Simulation summary

## Na3Al(PO4)2 (C2/m, No. 12)
r²SCAN results
volume: 10.8 Å³ per atom

## NaAgTiCl6 (P312, No. 149)
r²SCAN+rVV10 results
volume: 24.1 Å³ per atom

## ordered Ba0.5Sr0.5InSn (P6_3/mmc, No. 194)
r²SCAN results
volume: 33.1 Å³ per atom

## LiPaNSe (R-3m, No. 166)
r²SCAN results
volume: 17.8 Å³ per atom

## Na4CaCl6 (Cmcm)
r²SCAN results
volume: 22.9 Å³ per atom

## AgCuSe (Cmcm, No. 63)
r²SCAN results
volume: 20.0 Å³ per atom
measured: AgCuSe (Pmmn): volume 17.57 Å³/atom (diffraction)

## BaZnSnSb2 (Cmc2_1, No. 36)
r²SCAN+rVV10 results
volume: 31.1 Å³ per atom

## Y2Co2In2C (C2/m, No. 12)
r²SCAN results
volume: 19.0 Å³ per atom

## Hg3BrF (Imm2, No. 44)
r²SCAN+rVV10 results
volume: 26.6 Å³ per atom

## HgCd3F8 (Pm-3m)
r²SCAN results
volume: 13.3 Å³ per atom

## Ba3AgAu2 (Cmmm)
r²SCAN results
volume: 32.3 Å³ per atom

## BiAs3 (Pmm2, No. 25)
r²SCAN+rVV10 results
volume: 25.2 Å³ per atom

## BaSrCuGe2Si (Fmmm, No. 69)
r²SCAN results
volume: 24.9 Å³ per atom

## YTiO3F (C2/m, No. 12)
r²SCAN results
volume: 13.6 Å³ per atom

## Ni2PtIn (I-4m2, No. 119)
r²SCAN results
volume: 14.0 Å³ per atom

## Sr3GaAs3 (Pnma)
r²SCAN+rVV10 results
volume: 28.4 Å³ per atom
measured: volume 28.54 Å³/atom (200 K, diffraction)

## Rb5YO4 (Pmmn)
r²SCAN+rVV10 results
volume: 24.6 Å³ per atom

## Mn5Pd6In (P2/m)
r²SCAN results
volume: 15.3 Å³ per atom

## Rb2Y2TeSe3 (P3m1)
r²SCAN+rVV10 results
volume: 31.7 Å³ per atom

## RbK2NaI4 (P2/m)
r²SCAN+rVV10 results
volume: 42.0 Å³ per atom

## Ba8Bi5Se (I-4, No. 82)
r²SCAN+rVV10 results
volume: 41.2 Å³ per atom

## YBiTe3 (P2_1/m, No. 11)
r²SCAN+rVV10 results
volume: 36.0 Å³ per atom

## MoMn2Ir (Imm2, No. 44)
r²SCAN results
volume: 14.2 Å³ per atom

## ScMo5 (Cmmm)
r²SCAN results
volume: 16.2 Å³ per atom

## BaCaCdSe3 (Cmcm, No. 63)
r²SCAN+rVV10 results
volume: 28.4 Å³ per atom

## TiAu2Zn3 (C2/m, No. 12)
r²SCAN results
volume: 16.1 Å³ per atom

## K4AcNp3O12 (Im-3m, No. 229)
r²SCAN results
volume: 16.6 Å³ per atom

## Li4BiSc3S8 (R-3m)
r²SCAN results
volume: 18.9 Å³ per atom

## CaSn(SO4)2 (P-3m1, No. 164)
r²SCAN results
volume: 14.8 Å³ per atom

## Ag7MnF12 (P-1, No. 2)
r²SCAN+U results
volume: 13.7 Å³ per atom

## YRu2Sb2 (I4/mmm, No. 139)
r²SCAN results
volume: 21.0 Å³ per atom

## K2Np2VS6 (C2/m, No. 12)
r²SCAN+rVV10 results
volume: 26.2 Å³ per atom